Calculated properties

Formula  Symmetry  System  Theory  Remark  Result  experiment
gamma-GaSe  R3m  sheet, 1 layer  HSE06@PBE  -  ionization potential 6.28 eV  GaSe (phase not stated): ionisation energy = 5.4 eV
RhIrO4  Cmmm  (100) surface, 12.8 Å film  revPBE  -  mean density of states in a window of roughly ±0.2 eV centred on EF 0.707 states/eV per atom  -
trigonal AlBN2 (11-20) surface  P3m1, #156  film thickness 8.6 Å  LDA  doubtful: it includes the strain energy of another functional's geometry  E_surf 1.19 J m⁻²  -
Ta2Nb13C6N9  P1  middle pair  r2SCAN  -  closest separation of the Ta atom pair 4.142 angstrom  -
monoclinic ordered PbS0.8Se0.2  C2/m, #12  neutral S vacancy (site 2 of 2), 30 atoms/cell  optB86b-vdW  doubtful: the k-points may have missed a band edge, or a crossing of bands  calculated largest spacing between adjacent energy levels near the Fermi level 0.713 eV  -
orthorhombic Ti2NbVGe8  C222, #21  -  SevenNet-l3i5 (machine-learned potential)  -  speed of sound (shear waves, polycrystal) 2.856 km/s; Debye characteristic temperature from elastic data 376.8 K  -
monoclinic In4P2AsSb  Cm, #8  -  PBE  -  frequency of the lowest Γ-point optical mode (negative values denote imaginary frequencies) 39.27 1/cm  -
trigonal ordered Cd0.5Hg0.5Te  P3m1, #156  neutral H interstitial, 36 atoms per supercell, pure elements as reference  r2SCAN  doubtful  E_f 1.43 eV  -
hexagonal NiFe (11-20) surface  P-6m2, #187  film thickness 7.5 Å  PBE  -  net spin moment 1.70 μ_B/atom  -
CaZn2P2  C2/m  -  PBEsol+U  -  calculated band gap 0.84 eV  -
orthorhombic Zn2NCl (100) surface  Pna21, #33  film thickness 9.1 Å  HSE06  -  calculated band gap 3.05 eV  bulk Zn2NCl (Pna21): band gap = 3.21 eV
Hf3NbTi4Si8  Pmm2  -  PBE  -  density ρ 6.816 g/cm³; mean NN distance 2.640 angstrom; a 3.726 angstrom; lattice parameter b 7.615 angstrom; unit-cell edge length c 8.970 angstrom; average distance d_avg from Hf to the 12 nearest atoms 2.881 angstrom  -
3C-SiC (110) surface  F-43m, #216  H-capped slab of thickness 20.1 Å  HSE06@PBE  -  ionization potential 5.64 eV  -
In2CTe  R3m  neutral Te vacancy, 28-atom cell, from the pure elements  MACE-MPA-0 (machine-learned potential)  -  E_f 0.84 eV  -
rhombohedral CdZnSeTe  R3m, #160  In substitutional on Cd, 1-in-7 replacement  r2SCAN  -  calculated largest spacing between adjacent energy levels near the Fermi level 0.877 eV; calculated energy of the lowest unoccupied state relative to the highest occupied state 0.000 eV  -
monoclinic TiCrFe2S4  P2/m, #10  -  SevenNet-l3i5 (machine-learned potential)  doubtful: it relaxed to a cell whose proportions differ from the given one's by over 8%  alloy formation enthalpy from the P-3m1 parent compounds TiFeS2 and CrFeS2 9.590 meV per atom  -